crystal, space group, system, theory, remark, result, measured
orthorhombic Hf3NbO8, Cmmm, -2% axial strain in the [001] direction, r2SCAN, "doubtful: a missing or small moment may come from starting with too little spin, or none", density of states within about 0.4 eV of the Fermi energy 0.407 states/eV per atom, -
monoclinic C4H2N2S4, P21/c, at p = 4.5 GPa, LDA, -, density of states within about 0.4 eV of the Fermi energy 0.218 states/eV per atom, -
Sr6AgPt, R-3, -, r2SCAN, -, density of states within about 0.4 eV of the Fermi energy 0.745 states/eV per atom, -
tetragonal YSb2, P4/nmm, -, PBEsol+SOC, -, density of states within about 0.4 eV of the Fermi energy 0.559 states/eV per atom, -
cubic Lu2V2O7, Fd-3m, lattice fixed to that of Lu2Zr2O7, PBEsol, -, density of states within about 0.4 eV of the Fermi energy 0.505 states/eV per atom; near-EF spin polarization 99.08 %; largest on-site spin moment 1.046 μ_B, "unstrained Lu2V2O7 (Fd-3m): ordered moment = 0.95 μB (powder, for V, 5 K, SQUID saturation moment per V)"
tetragonal MgVF6, P4/mmm, "ordering with P4/mmm symmetry, 33% of pairs unlike", LDA, -, density of states within about 0.4 eV of the Fermi energy 0.453 states/eV per atom; near-EF spin polarization 68.24 %; largest on-site spin moment 1.049 μ_B, -
orthorhombic ZrCrAs, Pnma, lattice fixed to that of ZrCrP, HISS, -, density of states within about 0.4 eV of the Fermi energy 0.226 states/eV per atom; largest on-site spin moment 3.505 μ_B, -
orthorhombic VSe5, Cmcm, FM state, r²SCAN+D3(BJ), doubtful, density of states within about 0.4 eV of the Fermi energy 0.158 states/eV per atom, -
orthorhombic Zr2MnIr2CuAl2, Fmm2, (100)-plane biaxial strain: +2.25%, PBEsol, -, density of states within about 0.4 eV of the Fermi energy 0.531 states/eV per atom; strain energy Es 13.63 meV atom⁻¹; mean in-plane stress σ∥ (positive = tensile) 6.393 GPa, -
trigonal VMo3Se5Te3, P3m1, -, rVV10, -, density of states within about 0.4 eV of the Fermi energy 0.624 states/eV per atom; near-EF spin polarization 6.42 %; largest on-site spin moment 0.840 μ_B, -
monoclinic Pb5Se6, C2/m, lattice fixed to that of Sn5Se6, HSE06, -, density of states within about 0.4 eV of the Fermi energy 0.428 states/eV per atom, -
tetragonal Hf4Ag3Au5, I4mm, lattice fixed to that of Ti4Ag3Au5, MS0, -, density of states within about 0.4 eV of the Fermi energy 0.363 states/eV per atom, -
orthorhombic NbCoGe, Pnma, +0.75% axial strain in the [001] direction, r2SCAN, -, "density of states within about 0.4 eV of the Fermi energy 0.541 states/eV per atom; strain energy Es 0.594 meV atom⁻¹; σ (uniaxial, tension positive) 1.891 GPa", -
monoclinic Au3Zn8, C2/m, -, mBEEF, -, density of states within about 0.4 eV of the Fermi energy 0.197 states/eV per atom, -
monoclinic Ba2Ru3O8, C2/m, -, LDA, -, density of states within about 0.4 eV of the Fermi energy 0.669 states/eV per atom, -
CoGa2O6, Pnnm, spins ferromagnetic, BEEF-vdW, -, density of states within about 0.4 eV of the Fermi energy 0.474 states/eV per atom; near-EF spin polarization -82.98 %; largest on-site spin moment 1.061 μ_B, -
orthorhombic LaCoAl4, Cmcm, -, PBEsol+SOC, -, density of states within about 0.4 eV of the Fermi energy 0.453 states/eV per atom, -
rhombohedral BaCa3Rh6Cu2, R3m, -, PBEsol, -, density of states within about 0.4 eV of the Fermi energy 0.935 states/eV per atom, -
triclinic V8O15, P-1, +2.25% axial strain in the [010] direction, PBEsol, -, "density of states within about 0.4 eV of the Fermi energy 0.544 states/eV per atom; near-EF spin polarization 71.08 %; largest on-site spin moment 1.106 μ_B; strain energy Es 4.645 meV atom⁻¹; σ (uniaxial, tension positive) 6.870 GPa", -
orthorhombic WAs, Cmcm, (001)-plane biaxial strain: +3%, r2SCAN, -, density of states within about 0.4 eV of the Fermi energy 0.537 states/eV per atom; strain energy Es 23.66 meV atom⁻¹; mean in-plane stress σ∥ (positive = tensile) 6.555 GPa, -
Re3VS6Se2, P3m1, -, rVV10, -, density of states within about 0.4 eV of the Fermi energy 0.770 states/eV per atom; near-EF spin polarization 3.09 %; largest on-site spin moment 0.670 μ_B, -
trigonal VSiC2, P3m1, -, OFR2, -, density of states within about 0.4 eV of the Fermi energy 0.367 states/eV per atom, -
triclinic ordered Hf2.5Zr0.5Se4, P1, -, HSE06, -, density of states within about 0.4 eV of the Fermi energy 0.340 states/eV per atom, -
cubic Co8Fe4AlSi3, Pm-3m, (001)-plane biaxial strain: +3%, PBEsol, -, density of states within about 0.4 eV of the Fermi energy 0.968 states/eV per atom; near-EF spin polarization -59.62 %; largest on-site spin moment 2.731 μ_B; strain energy Es 16.37 meV atom⁻¹; mean in-plane stress σ∥ (positive = tensile) 8.051 GPa, -
trigonal ZrSn3S7Te, P3m1, -, HSE06, -, density of states within about 0.4 eV of the Fermi energy 0.121 states/eV per atom, -
trigonal TaTi2O6, P-31c, -, PBEsol, -, "density of states within about 0.4 eV of the Fermi energy 0.576 states/eV per atom; near-EF spin polarization 27.17 %; largest on-site spin moment 0.303 μ_B; E_rel (reference: P-31m ordering, 67% unlike pairs) 51.70 meV atom⁻¹", -
SnTe2, Pa-3, -3% biaxial strain in the (111) plane, PBEsol, doubtful, density of states within about 0.4 eV of the Fermi energy 0.508 states/eV per atom, -
tetragonal MgTi2Pt9, P4/mmm, -, r2SCAN, -, density of states within about 0.4 eV of the Fermi energy 0.488 states/eV per atom, -
V3SbRh12, Im-3m, -, optB86b-vdW, -, density of states within about 0.4 eV of the Fermi energy 0.798 states/eV per atom, -
cubic Nb4V4Ru4Al3Ga, P-43m, -, PBEsol, -, density of states within about 0.4 eV of the Fermi energy 0.535 states/eV per atom; near-EF spin polarization 4.17 %; largest on-site spin moment 1.962 μ_B, -
tetragonal CrCu3, I4/mmm, -, PBEsol, -, density of states within about 0.4 eV of the Fermi energy 0.381 states/eV per atom; largest on-site spin moment 3.106 μ_B; magnetocrystalline anisotropy energy (positive for an easy axis) -0.013 meV atom⁻¹; magnetocrystalline anisotropy energy per unit volume (positive values favor an easy axis) -0.172 MJ/m³; mL (most magnetic element) -0.013 μ_B; modulus of rigidity (Hill average) 67.84 GPa, -
orthorhombic Au3AgIn3Bi2, C2221, -, OFR2, -, density of states within about 0.4 eV of the Fermi energy 0.370 states/eV per atom, -